1. V<sub>2</sub>Ru<sub>3</sub>Zn (P4/mmm): PBEsol (remark: without LO-TO splitting) highest phonon wavenumber at q = 0 (without LO–TO splitting) 304 cm⁻¹
2. Sb<sub>3</sub>Al<sub>2</sub>PAs<sub>4</sub> (R3m): PBEsol lowest optical-branch frequency at the BZ center (negative for an imaginary mode) -26.69 cm⁻¹
3. rock salt InP (Fm-3m): PBEsol atomic volume 20.3 Å3/atom [experiment: InP (F-43m): volume 25.03 Å³/atom (diffraction)]
4. InAlO<sub>3</sub> (P2<sub>1</sub>/m): PBEsol calculated direct band gap 2.487 eV